Computed values

Q: What does r²SCAN give for a (1 0 0)-oriented surface of Zr3O in Cmmm, #65?
A: The vacuum work function is 3.8 eV.

Q: What does r²SCAN give for RhRu2O6 in P21/c, #14?
A: The heat of formation is -1.1 eV/atom.

Q: What does r2SCAN, harmonic give for PbF2 (lead fluoride) in P-62m, #189?
A: The lowest zone-center optical phonon frequency from r2SCAN (imaginary modes shown as negative) is -62 cm^-1, the r2SCAN wavenumber of the highest optical mode at Γ excluding the non-analytical term is 366 cm^-1, the lowest phonon frequency at cell-doubling wave vectors from r2SCAN (negative values denote imaginary modes) is -115 cm^-1, the most negative vibrational frequency with the r2SCAN meta-GGA (0 if all frequencies are real) is -115 cm^-1 and the maximum phonon frequency (r2SCAN) is 367 cm^-1.
When PbF2 (Fm-3m) is measured, the highest zone-centre phonon is 257 cm⁻¹ (300 K, Raman scattering).

Task: estimate the r2SCAN+rVV10 result for BaIn2Sn2Sb2 in R-3m, #166.
Answer: heat of formation -0.5 eV/atom

Q: What does r²SCAN give for a (0001)-oriented surface of Fe3Ni in P63/mmc, #194?
A: The surface formation energy is 2.2 J m⁻².

Q: What does r²SCAN give for Fe3Ni2Si3 in P63/mcm?
A: The bulk modulus K is 194 GPa.

Task: estimate the r²SCAN result for Ca2TiSe4 in Fd-3m, #227.
Answer: calculated minimum vertical gap between the valence and conduction bands 2.08 eV

Q: What does r²SCAN give for OsNbO4 in P-421m, #113?
A: The heat of formation is -2.0 eV/atom.

Task: estimate the r2SCAN+rVV10 result for La2MgSnTe6 in P63/mmc.
Answer: heat of formation -1.0 eV/atom

Q: What does r²SCAN give for CaFeIn in I4/mmm, #139?
A: The atomic volume is 23 Å³/atom.

Task: estimate the r²SCAN result for ScBeCF in P63mc, #186.
Answer: crystallographic density D_x 3.31 g/cm^3, decomposition energy ΔE_d (compound minus competing phases) 124 meV per atom and energy of cohesion 5.75 eV/atom

Q: What does r²SCAN give for Cu2CdSiTeSe3 in Cm, #8?
A: The shear modulus μ is 25 GPa and the Young's modulus E is 67 GPa.

Task: estimate the r2SCAN+rVV10 result for W3RhP2 in I-4m2, #119.
Answer: heat of formation -0.3 eV/atom

Q: What does r²SCAN give for a (0 5 1)-oriented surface of K2TlBi2F10 in Pmmm, #47?
A: The surface formation energy is 0.3 J m⁻².

Task: estimate the r2SCAN+U result for SrMn(CO3)2 in P21, #4.
Answer: maximum local magnetic moment 4.23 μB, magnetization 0.00 T and energy of the lowest non-ferromagnetic order relative to the ferromagnetic state -4 meV per magnetic atom

Q: What does r2SCAN+rVV10 give for RuV2O7 in C2/c, #15?
A: The heat of formation is -2.1 eV/atom.

Task: estimate the r²SCAN result for W2Ga2Al2Si in C2/m, #12.
Answer: atomic volume 15 Å³/atom

Q: What does r2SCAN+U give for YCrNbO6 in Pc, #7 (remark: the magnetic order is undecided)?
A: The maximum local magnetic moment is 2.02 μB, the magnetization is 0.22 T, the absolute value of the spin polarization at E_F is 100 % and the energy of the lowest non-ferromagnetic order relative to the ferromagnetic state is 0.0 meV per magnetic atom.

Task: estimate the r²SCAN result for NaSbO3 (sodium antimonate) in Cmcm, #63.
Answer: calculated band gap 2.6 eV
Experiment gives NaSbO3 (ilmenite, R-3) a band gap of 3.6 eV.

Q: What does r2SCAN+rVV10 give for BiSb2S5 in C2, #5?
A: The heat of formation is -0.3 eV/atom.

Q: What does r2SCAN+rVV10 give for YB3O6 in I-42d?
A: The shear modulus μ is 70 GPa and the Young's modulus E is 185 GPa.

Task: estimate the r2SCAN+rVV10 result for Bi2CuAlS5 in Pnma.
Answer: atomic volume 22 Å³/atom

Q: What does r2SCAN+rVV10 give for CuAl2SbO6 in P1?
A: The heat of formation is -2.3 eV/atom.

Task: estimate the r²SCAN result for Be15SiB2C6 in Imm2, #44.
Answer: net magnetic moment μ 0.0 μB/atom